Simulation summary

compound	symmetry	experimental value	method	result
NaMgF3	Pnma	volume = 11.17 Å³/atom (125 K, diffraction)	SevenNet-l3i5 (machine-learned potential)	V/N 11.7 Å3/atom
orthorhombic InNi2ZrCd	Cmmm, orthorhombic	-	DFT-PBEsol	maximum first-shell Cd–neighbour separation r_max 2.724 Å